According to PBEsol, Al5PAs2Sb2 (R3m) has a ΔH$_{f}$ of -0.3 eV/atom. According to PBE+D3(BJ), TaW$_{2}$MoS$_{8}$ (P$\bar{6}$m2) (biaxial ε$_{∥}$ = +0.5%, (0001) plane) has a relative change in the (0001) interplanar spacing of -0.139 %. According to PBEsol, WNbC$_{2}$ (Pmm2) (lattice parameters set to WVC$_{2}$ values) has an electronic density of states near the Fermi level (within about 0.2 eV) of 0.527 states/eV per atom and an average Fermi velocity of 4.211 10⁵ m/s. At the MACE-MPA-0 (machine-learned potential) level, La$_{2}$TiScO$_{6}$ (P4/mmm) shows a volume of 13 Å^3/atom. According to GFN1-xTB (tight binding), InAlPAs (P3m1) (uniaxially strained by +4.5% along [11$\bar{2}$0], zero transverse strain) has a lowest optical phonon frequency at Γ (imaginary shown as negative) of 35.35 1/cm. According to PBEsol, TiGeSi$_{2}$O$_{8}$ (Immm) (biaxial ε$_{∥}$ = +1%, (100) plane) has a computed minimum direct band gap of 1.651 eV. At the PBEsol level, CsGeCl3 (R3m) shows a unit cell dimension a of 7.456 Å, a D$_{calc}$ of 3.509 g/cm3 and a mean nearest-neighbour (NN) spacing of 2.688 Å. In experiments on CsGeCl3 (hexagonal), the density is 3.15 g/cm³ (298 K). According to PBEsol, HgCoOSe (P3m1) (remark: not the ground state; doubtful) has a magnetic moment per atom of 0.5 μ_B/atom. According to PBE, HfSiO$_{4}$ (Cmmm) (+1.5% strain applied along the [001] axis) has a ΔE vs. the undeformed cell of 2.364 meV per atom and a uniaxial tensile stress (negative in compression) of 5.032 GPa. According to GW (G₀W₀@PBE), Föppl-structure LiO (biaxial ε$_{∥}$ = -1.5%, (0001) plane) has a computed band gap of 5.3 eV. As measured, unstrained LiO (P63/mmc) has an optical gap of 3.0 eV (powder, 295 K, UV/Vis diffuse reflectance). At the r2SCAN level, ScAuGe (P6$_{3}$mc) shows a volume of 19 Å^3/atom. In experiments on ScAuGe (P63mc), the volume is 18.34 Å³/atom (diffraction). At the PBEsol level, a free-standing 2D crystal of W$_{2}$SSe$_{3}$ (in-plane uniaxial ε = +2%, ⊥ shortest lattice translation) (remark: doubtful) shows an ionization potential (IP) of 5.1 eV. According to PBEsol, Y$_{2}$ScInN$_{4}$ (R3m) has a bulk modulus K of 180 GPa. At the PBE level, BAl3N2P2 (Pm) (remark: doubtful) shows an ε$_{s}$ of 14. At the PBEsol level, hcp Mg (P63/mmc) shows an electronic density of states near the Fermi level (within about 0.2 eV) of 0.376 states/eV per atom, an average Fermi velocity of 9.941 10⁵ m/s, an orientationally averaged unscreened plasma frequency of 7.724 eV, an unscreened plasma energy in the basal plane of 7.519 eV, an intraband plasma frequency ω$_{p}$ (E ∥ c) of 8.118 eV and a directionally averaged resistivity–mean free path product of 9.504 10⁻¹⁶ Ω m². According to PBE, Al$_{4}$As$_{3}$P (P$\bar{4}$3m) has an ε$_{s}$ of 11. According to PBE, L10 NiFe (P4/mmm) (started as P4/mmm) has a magnetic moment per atom of 1.6 μ_B/atom. When Fe0.5Ni0.5 (alloy, Fm-3m) is measured, the saturation moment per atom is 1.56 μB (single crystal, 300 K, disordered, volume magnetization). At the PBEsol level, BSb$_{3}$As$_{4}$ (Amm2) shows a volume of 23 Å^3/atom. At the MACE-MPA-0 (machine-learned potential) level, SrCaIr$_{3}$O$_{8}$ (R3m) shows a volume of 14 Å^3/atom. According to PBE, CdHg$_{2}$Te$_{3}$ (Imm2) (remark: doubtful: it includes the strain energy of another functional's geometry) has a ΔH$_{f}$ of -0.3 eV/atom. According to PBEsol, SnFe$_{3}$Ge$_{2}$ (P$\bar{6}$m2) (magnetic ordering: ferromagnetic) has a magnetic moment per atom of 0.7 μ_B/atom. At the PBEsol level, Na$_{5}$InSe$_{2}$S$_{2}$ (P2$_{1}$) (-1% strain applied along the [001] axis) shows a volume of 24 Å^3/atom. At the LDA level, BaSrZrTiO6 (Pmmm) shows a volume of 13 Å^3/atom. At the PBEsol level, Hf3W5N8 (Pmm2) shows a D$_{calc}$ of 15.61 g/cm3, a mean nearest-neighbour (NN) spacing of 2.157 Å, a unit cell dimension a of 2.943 Å, a lattice constant b of 11.14 Å, a c lattice constant of 5.084 Å and a W-site bond length averaged over the 6 nearest neighbours of 2.163 Å. At the PBE+U level, Cu$_{4}$MnFe$_{3}$O$_{8}$ (R$\bar{3}$m) shows a ΔH$_{f}$ of -1.4 eV/atom. According to PBE, MnWSb2 (P-3m1) (at 1.5 GPa) has a unit cell dimension a of 4.173 Å, a c lattice constant of 5.458 Å, a D$_{calc}$ of 9.733 g/cm3, a mean nearest-neighbour (NN) spacing of 2.744 Å, a distance from antimony to the closest atom in its first coordination shell of 2.760 Å and a largest Sb–ligand distance in the first coordination shell of 2.777 Å. At the EAM (force field) level, FePtNi6 (P4/mmm) (-4.5% biaxial strain in the (001) plane) shows a volume of 11 Å^3/atom. According to RPBE, AgAu2Ga (F-43m) has a volume of 19 Å^3/atom. At the r2SCAN level, MnFe$_{2}$Pd$_{4}$Ni$_{5}$ (Pmm2) (biaxial ε$_{∥}$ = +1%, (001) plane) shows an electronic density of states near the Fermi level (within about 0.4 eV) of 0.553 states/eV per atom, a spin polarization near E$_{F}$ of -50.52 % and a highest spin moment of any atom of 3.789 μ_B. At the LDA level, Cr$_{2}$SbTe$_{2}$ (P6$_{3}$/mmc) shows a magnetic moment per atom of 1.1 μ_B/atom. According to AM05, Ni has a volume of 10 Å^3/atom. When it is measured, the volume is 10.94 Å³/atom (diffraction). At the PBEsol+D3 level, KLaSn$_{2}$O$_{6}$ (Fm$\bar{3}$m) shows a volume of 13 Å^3/atom.